Computed values

GeHfO$_{3}$ (R3m, no. 160)
functional: DFT-HSE06
calculated energy gap: 4.74 eV

rock-salt GeC (Fm-3m)
functional: PBEsol+D3(BJ)
calculated energy gap: 0.00 eV

SnSi7 (I-42m)
functional: M11
calculated energy gap: 4.92 eV

LiAg$_{9}$ (P4/mmm, no. 123)
functional: AM05
calculated energy gap: 0.00 eV

InSbS$_{3}$ (C2/m, no. 12), under biaxial strain of -1% in the (100) plane
functional: v2-sregTM
calculated energy gap: 1.21 eV

GaZnAl$_{4}$ (P4/mmm, no. 123), at the lattice parameters of Mg$_{4}$ZnGa
functional: HSE12+SOC
calculated energy gap: 0.00 eV

Pb$_{3}$SnGe$_{8}$ (Cm, no. 8)
functional: DFT-PBEsol
calculated energy gap: 0.00 eV

RbKZn2P2 (P-3m1)
functional: DFT-HSE06
calculated energy gap: 1.50 eV

YCuSnSe2S (Cc)
functional: BEEF-vdW
calculated energy gap: 1.35 eV

1T-ZrS$_{2}$
functional: HSE06+D3(BJ)
calculated energy gap: 1.66 eV
experiment: band gap = 1.7 eV

Ca2Cd3Se4Te (Cm), +0.75% uniaxial strain along [100]
functional: CAM-B3LYP
calculated energy gap: 3.70 eV

PtHfSi (F-43m, no. 216), uniaxially strained by +2% along [001]
functional: DFT-r2SCAN
calculated energy gap: 1.39 eV

AlGa$_{4}$InSb$_{6}$ (P3m1, no. 156), uniaxially strained by -4.5% along [11-20]
functional: DFT-HSE06
calculated energy gap: 0.32 eV

MoWSi$_{2}$C$_{4}$ (P3m1, no. 156), uniaxially strained by +1% along [0001]
functional: HISS
calculated energy gap: 0.00 eV

TiLu$_{2}$O$_{5}$ (C2/c, no. 15)
functional: WC
calculated energy gap: 2.97 eV

Al$_{2}$InAg$_{3}$Se$_{6}$ (I-4, no. 82)
functional: DFT-PBEsol
calculated energy gap: 0.63 eV

tetragonal AgCuIn2Te4 (I-42m, no. 121), (001) in-plane biaxial strain of -2%
functional: B3LYP
calculated energy gap: 0.98 eV

TiBaO$_{3}$ (C222$_{1}$, no. 20)
functional: DFT-HSE06
calculated energy gap: 3.69 eV
experiment: TiBaO3 (tetragonal, P4mm): band gap = 3.3 eV

SnLaZn (I4/mmm, no. 139)
functional: DFT-HSE06
calculated energy gap: 0.00 eV

In$_{2}$Al$_{3}$As$_{5}$ (Imm2, no. 44)
functional: PBE0
calculated energy gap: 2.33 eV

Cs2Na2Mg4As3P (I4mm)
functional: MS2
calculated energy gap: 1.23 eV

SrSe$_{2}$ (I4/mmm, no. 139)
functional: HSE03
calculated energy gap: 0.00 eV

ZrTaCGe (P-6m2, no. 187)
functional: r2SCAN+SOC
calculated energy gap: 0.00 eV

Hf$_{2}$N$_{2}$S (P-3m1, no. 164), uniaxially strained by +1.5% along [0001]
functional: DFT-HSE06
calculated energy gap: 1.45 eV

Al$_{4}$BAs$_{3}$Sb$_{2}$ (Cm, no. 8), at the lattice parameters of Ga$_{4}$BAs$_{3}$Sb$_{2}$
functional: vdW-DF-cx
calculated energy gap: 0.73 eV

CaAgCuSi2 (I-4m2)
functional: DFT-r2SCAN
calculated energy gap: 0.00 eV

As$_{2}$Se$_{3}$ (P-3m1, no. 164), under biaxial strain of +0.8% in the (0001) plane
functional: DFT (LDA)
calculated energy gap: 0.31 eV
experiment: unstrained As2Se3 (amorphous): optical gap = 1.7 eV (optical absorption edge)

CuO (I4$_{1}$/a, no. 88), at the lattice parameters of AgO
functional: DFT-PBEsol
calculated energy gap: 0.00 eV

TaTe$_{4}$ (P4/mcc, no. 124), +1.12% shear deformation between [110] and [001]
functional: DFT-HSE06
calculated energy gap: 0.00 eV
experiment: unstrained TaTe4 (P4/mcc): band gap = 0 eV (metallic, no gap)

Gd$_{2}$BaO$_{3}$ (C2/m, no. 12)
functional: HISS
calculated energy gap: 0.00 eV

LiTaPtHg (F-43m), on the lattice of LiTaPtZn
functional: DFT-HSE06
calculated energy gap: 1.54 eV

NiMnO$_{2}$ (Cmmm, no. 65)
functional: PBEsol+SOC
calculated energy gap: 0.00 eV